formula	space group	case	expt.	theory	remark	formation energy [eV per atom]
hexagonal C₂SiW	P6₃mc, no. 186	-	-	PW91	-	0.26
BaNi2As2	C2/m	-	-	GGA-PBEsol	-	-0.68
Fe2CoNiB4	Pm	1 + 1 superlattice	-	GGA-PBE	-	-0.35
hexagonal NbWSe₄ (niobium tungsten selenide)	P6̄m2, no. 187	-	-	GGA-PBE	doubtful: it includes the strain energy of another functional's geometry	-0.66
Hf2PdZn	P4/mmm	-	-	GGA-PBEsol	-	-0.42
trigonal Cd₂MgS₂Se₂Zn	P3m1, no. 156	superlattice, 2/2 stacking	-	GGA-PBEsol	-	-0.79
monoclinic Ru-Co compound RuCo₄	C2/m, no. 12	-	-	MACE-MPA-0 (machine-learned potential)	-	0.12
rhombohedral TaHfVC₂ (tantalum hafnium vanadium carbide)	R3m, no. 160	-	-	AM05	doubtful: it includes the strain energy of another functional's geometry	-0.61
rhombohedral Fe-Co-Pt-Ni compound FeCoPtNi	R3m, no. 160	-	-	PET-OMat-S (machine-learned potential)	-	0.00
tetragonal AlBSb₂	P4̄m2, no. 115	-	-	GGA-PBE	-	0.28
orthorhombic ordered Zr₀.₅Hf₀.₅O₂	Cmmm, no. 65	-	-	SevenNet-l3i5 (machine-learned potential)	-	-3.41
monoclinic Cd₂HgSe₂Te₂Zn	Pm, no. 6	superlattice, 1/1 stacking	-	PET-MAD-S 1.6 (machine-learned potential)	-	-0.57
TaVC2	P-6m2	-	-	r²SCAN	doubtful: it includes the strain energy of another functional's geometry	-0.22
CoCuP4	P-1	-	-	GGA-PBEsol	doubtful: it includes the strain energy of another functional's geometry	-0.28
trigonal S₂Se₂TaW	P3m1, no. 156	superlattice, 4/4 stacking	-	rev-vdW-DF2	-	-0.86
orthorhombic GeNi₄PtSi₂	Pmm2, no. 25	superlattice, 1/1 stacking	-	GGA-PBE	-	-0.30
monoclinic HfNbSi₈TiV	Cm, no. 8	superlattice, 1/1 stacking	-	LDA	doubtful: it includes the strain energy of another functional's geometry	-0.54
tetragonal GeO₈SiZr₂	I4̄, no. 82	-	-	r²SCAN	doubtful	-3.12
Bi₂STe₂	-	two-dimensional (2D) nanosheet	-	r2SCAN+D3(BJ)	-	-0.30
monoclinic Cd₃S₂Se₂Zn	Pm, no. 6	-	-	r²SCAN	doubtful: it includes the strain energy of another functional's geometry	-0.80
kesterite-type Cu₂Se₄SnZn	-	-	formation enthalpy -392 kJ/mol (calorimetry of direct synthesis from the elements)	MS2	doubtful: it includes the strain energy of another functional's geometry	-0.33
Na4SiGeO6	Cm	2 + 2 superlattice	-	PBE+D3	-	-2.17
VTe2	-	sheet	-	MACE-MPA-0 (machine-learned potential)	doubtful: it includes the strain energy of another functional's geometry	-0.34
orthorhombic MoNb₂S₂Se₆W	Pmm2, no. 25	superlattice, 1/1 stacking	-	LDA	doubtful: it includes the strain energy of another functional's geometry	-0.86